Computed values

Within PET-OMat-S (machine-learned potential), Pt₆Si₂Ge in P-6 is found to have a volume per atom of 15.2 Å3/atom.

MgSiO3 in Pnma was studied in CHGNet 0.3.0 (machine-learned potential), where its volume per atom equals 8.4 Å3/atom. Measurements on it find a volume of 8.13 Å³/atom (diffraction).

Within PBEsol, CdSb-type ZnSb is found to have a volume per atom of 23.8 Å3/atom. When it is measured, the volume is 24.41 Å³/atom (diffraction).

Within SevenNet-0 (machine-learned potential), NiRuSi₂ in Pmn2₁ is found to have a volume per atom of 13.0 Å3/atom.

Within MACE-MPA-0 (machine-learned potential), FeCuSe₂ in P3m1 is found to have a volume per atom of 21.4 Å3/atom. In the lab, FeCuSe2 (P-42c) shows a volume of 21.12 Å³/atom (diffraction).

Within EAM (force field), TaNi2 in I4/mmm (remark: doubtful: it relaxed to a cell whose proportions differ from the given one's by over 8%) is found to have a volume per atom of 12.7 Å3/atom. Experiment gives it a volume of 13.11 Å³/atom (diffraction).

MoSeTe in P-3m1 was studied in PET-OMAD-S+D3(BJ) (machine-learned potential), where its volume per atom equals 20.7 Å3/atom.

Within MACE-MPA-0 (machine-learned potential), SnTiSi₂O₈ in P3m1 is found to have a volume per atom of 21.8 Å3/atom.

Within LDA, SnBiSbTe4 in R3m is found to have a volume per atom of 31.5 Å3/atom.

AlInN₂ in R3m was studied in PBEsol+D3, where its volume per atom equals 12.9 Å3/atom.

Within PBE, TiHfSi₂ in Pmc2₁ is found to have a volume per atom of 16.1 Å3/atom.

CdMg₃CaO₅ in Imm2 was studied in PBEsol, where its volume per atom equals 11.1 Å3/atom.

NbTi₃C₄ in Pm-3m was studied in PBEsol, where its volume per atom equals 10.2 Å3/atom.

zinc blende CdTe was studied in PBEsol, where its volume per atom equals 34.2 Å3/atom. When it is measured, the volume is 34.01 Å³/atom (diffraction).

ZnHgSeTe in Cm was studied in PBE, where its volume per atom equals 30.0 Å3/atom.

Within PBEsol, hexagonal LaCl₃ is found to have a volume per atom of 25.8 Å3/atom.